DFT results

Co$_{5}$Pt$_{4}$ (space group Fm$\bar{3}$m) / r²SCAN / site magnetic moment (max.) 2.11 Bohr magnetons / net magnetization 1.08 T / magnitude of the spin polarisation P at the Fermi energy 58 % / energy change from FM to the most stable non-FM ordering 54 meV per magnetic atom
CoCrO$_{3}$ (space group R3c) / r²SCAN / site magnetic moment (max.) 2.35 Bohr magnetons / net magnetization 0.77 T / energy change from FM to the most stable non-FM ordering 17 meV per magnetic atom
Li3NiIr5Zn (space group Cm) / r²SCAN (remark: the magnetic order is undecided) / site magnetic moment (max.) 0.08 Bohr magnetons / net magnetization 0.01 T / magnitude of the spin polarisation P at the Fermi energy 2 % / energy change from FM to the most stable non-FM ordering 0.0 meV per magnetic atom
Ba$_{8}$O$_{7}$ (space group Fm$\bar{3}$m) / DFT-LDA (remark: the magnetic order is undecided) / site magnetic moment (max.) 0.05 Bohr magnetons / net magnetization 0.04 T / magnitude of the spin polarisation P at the Fermi energy 1 %
V$_{3}$B$_{7}$O$_{13}$I (space group F$\bar{4}$3c) / r²SCAN+U (remark: the magnetic order is undecided) / site magnetic moment (max.) 2.27 Bohr magnetons / net magnetization 0.46 T / energy change from FM to the most stable non-FM ordering 0.0 meV per magnetic atom
Ba$_{2}$CuMoO$_{6}$ (space group Cmc2$_{1}$) / r²SCAN+U / site magnetic moment (max.) 0.72 Bohr magnetons / net magnetization 0.00 T / energy change from FM to the most stable non-FM ordering -11 meV per magnetic atom
MnFe$_{2}$Co$_{3}$ (space group P$\bar{3}$m1) / r²SCAN / site magnetic moment (max.) 3.26 Bohr magnetons / net magnetization 2.37 T / magnitude of the spin polarisation P at the Fermi energy 79 % / energy change from FM to the most stable non-FM ordering 210 meV per magnetic atom
ordered W$_{0.5}$Mo$_{0.5}$O$_{2}$ (space group P2$_{1}$) / HSE / site magnetic moment (max.) 0.21 Bohr magnetons / net magnetization 0.00 T
pyrite-type MnSe$_{2}$ / r²SCAN / site magnetic moment (max.) 4.34 Bohr magnetons / net magnetization 0.00 T / energy change from FM to the most stable non-FM ordering -103 meV per magnetic atom [measured: ordered moment = 5 μB (pyrite, for Mn); MnSe2 (P-3m1): saturation moment per atom = 1.3 μB (monolayer, film, approximate, MBE-grown on GaSe-seeded GaAs)]
Ni10Si2AsO16 (space group R-3m) / r²SCAN (remark: the magnetic order is undecided) / site magnetic moment (max.) 1.57 Bohr magnetons / net magnetization 0.32 T / magnitude of the spin polarisation P at the Fermi energy 37 % / energy change from FM to the most stable non-FM ordering -46.7 meV per magnetic atom
WBO$_{3}$ (space group R$\bar{3}$c) / r²SCAN+U / site magnetic moment (max.) 1.58 Bohr magnetons / net magnetization 0.00 T / energy change from FM to the most stable non-FM ordering -13 meV per magnetic atom
Mn$_{4}$Ti$_{3}$Ge$_{2}$O$_{18}$ (space group C2/m) / r²SCAN+U / site magnetic moment (max.) 2.66 Bohr magnetons / net magnetization 0.00 T / energy change from FM to the most stable non-FM ordering -2 meV per magnetic atom
MgNiO$_{2}$ (space group R$\bar{3}$m) / r²SCAN+U+rVV10 / site magnetic moment (max.) 1.69 Bohr magnetons / net magnetization 0.00 T / energy change from FM to the most stable non-FM ordering -3 meV per magnetic atom
InCr(BO$_{3}$)$_{2}$ (space group R$\bar{3}$) / r²SCAN+U (remark: the magnetic order is undecided) / site magnetic moment (max.) 2.47 Bohr magnetons / net magnetization 0.37 T / energy change from FM to the most stable non-FM ordering 0.0 meV per magnetic atom
UNbO$_{5}$ (space group Pbcm) / r²SCAN / site magnetic moment (max.) 0.87 Bohr magnetons / net magnetization 0.00 T / energy change from FM to the most stable non-FM ordering -10 meV per magnetic atom
L12 Fe$_{3}$Ge / revTPSS / site magnetic moment (max.) 2.20 Bohr magnetons / net magnetization 1.62 T / magnitude of the spin polarisation P at the Fermi energy 50 % / energy change from FM to the most stable non-FM ordering 121 meV per magnetic atom [measured: ordered moment = 2.2 μB (for Fe, by magnetisation measurements), saturation moment per atom = 1.65 μB (cubic L1_2 (ε1), 0 K)]
CaBiFeTiO$_{6}$ (space group R3) / r²SCAN+U / site magnetic moment (max.) 3.93 Bohr magnetons / net magnetization 0.00 T / energy change from FM to the most stable non-FM ordering -12 meV per magnetic atom
Pb$_{2}$FeOsO$_{6}$ (space group Imma) / HSE (remark: the magnetic order is undecided) / site magnetic moment (max.) 3.95 Bohr magnetons / net magnetization 0.00 T / energy change from FM to the most stable non-FM ordering -30 meV per magnetic atom
Tl2MgNiAl10F36 (space group P-1) / r²SCAN (remark: the magnetic order is undecided) / site magnetic moment (max.) 1.73 Bohr magnetons / net magnetization 0.04 T / energy change from FM to the most stable non-FM ordering 0.0 meV per magnetic atom
InGeF6 (space group R-3) / r²SCAN+rVV10 / site magnetic moment (max.) 0.18 Bohr magnetons / net magnetization 0.00 T / magnitude of the spin polarisation P at the Fermi energy 0.00 % / energy change from FM to the most stable non-FM ordering -23 meV per magnetic atom
Mn$_{2}$TiSi (space group Fm$\bar{3}$m) / r²SCAN / site magnetic moment (max.) 1.33 Bohr magnetons / net magnetization 0.49 T / magnitude of the spin polarisation P at the Fermi energy 100 %
Ni$_{4}$CoGeO$_{8}$ (space group F$\bar{4}$3m) / r²SCAN+U / site magnetic moment (max.) 2.91 Bohr magnetons / net magnetization 0.25 T / energy change from FM to the most stable non-FM ordering -157 meV per magnetic atom
Al2VO4 (space group Imma) / r²SCAN+U / site magnetic moment (max.) 2.13 Bohr magnetons / net magnetization 0.00 T / energy change from FM to the most stable non-FM ordering -229 meV per magnetic atom
SrFe2O4 (space group Pnma) / r²SCAN / site magnetic moment (max.) 3.87 Bohr magnetons / net magnetization 0.00 T / energy change from FM to the most stable non-FM ordering -131 meV per magnetic atom